tetragonal AuPbZn2 [P4/mmm] by PET-OMAD-S (machine-learned potential) -> formation energy per atom 0.0 eV per atom
monoclinic Co2Fe2Ni2Pd [Pm], ordered Pm structure with 46% unlike-atom pairs by r2SCAN (remark: doubtful: it includes the strain energy of another functional's geometry) -> formation energy per atom 0.0 eV per atom
monoclinic CN3Nb2Ta2 [Cm], uniaxial strain ε = -3% along [100] by LDA (VWN) -> calculated energy gap 0.0 eV
orthorhombic Cl2F3GeI [Cmce], pressurized to 0.5 GPa by r²SCANh -> calculated smallest direct gap 2.849 eV
rhombohedral Au3BiInSn [R3] by r2SCAN -> volume 23 Å3/atom
monoclinic MgPd5 [C2/m] by EAM (force field) (remark: without LO-TO splitting) -> highest phonon wavenumber at q = 0 (without LO–TO splitting) 369 cm⁻¹
C6H6N4O2 [P-1], at 2 GPa by HSE06+D3 -> volume 8 Å3/atom; vs lab value: C6H6N4O2 (P-1) at ambient pressure: volume = 9.31 Å³/atom (153 K, diffraction)
rhombohedral Ni3PtSr2 [R-3m] by PBEsol -> lowest zone-center optical phonon frequency (negative if imaginary) 88.63 cm⁻¹